First-principles data

IrPtO4 (space group P-421m), (100) surface, 4.6 Å film by GGA-PBE => calculated band gap 0.00 eV
(110)-oriented zinc-blende aluminum nitride surface, 15.5 Å slab by GGA-PBEsol => calculated direct band gap 2.822 eV [measured: AlN (F-43m): smallest direct gap 5.93 eV (film, spectroscopic ellipsometry)]
In2AsSb (space group P3m1), (11-20) surface, 4.4 Å film by DFT-LDA => electron affinity χ 3.70 eV
(0001)-oriented hexagonal Ru3Re surface (space group P63/mmc, hexagonal), 6.5 Å slab by RPBE => WF 4.50 eV
(11-20)-oriented rhombohedral AlGa4P2As3 surface (space group R3m, rhombohedral), 3.9 Å slab by optB88-vdW => electron affinity χ 3.85 eV
Ga3AlN4 (space group P-43m), neutral Al vacancy, 32-atom cell by GGA-PBE => net spin magnetisation per cell 3 μB, highest spin magnetic moment among all atomic sites 0.463 μB
tetragonal BVS4 (space group I-4, tetragonal) by PET-OMat-S (machine-learned potential) => bulk elastic modulus 20 GPa
(010)-oriented orthorhombic VTiO4 surface (space group Cmmm, orthorhombic), 6.5 Å slab by GGA-PBEsol => WF 5.19 eV
monoclinic yttrium chloride (YCl3) (space group C2/m, monoclinic), 2D form, 1 layer thick by r2SCAN+D3(BJ) => conduction-band effective mass 1.69 m0
cubic perovskite potassium bismuthate by GGA-PBEsol => θ_D^el 441.4 K
Ti2HgSn (space group Pmmm) by GGA-PBEsol => formation enthalpy -0.26 eV/atom
rhombohedral magnesium silicon nitride (MgSiN2) (space group R-3m, rhombohedral), (11-20)-oriented surface, 7.1 Å slab by r²SCAN => surface energy 2.62 J m⁻²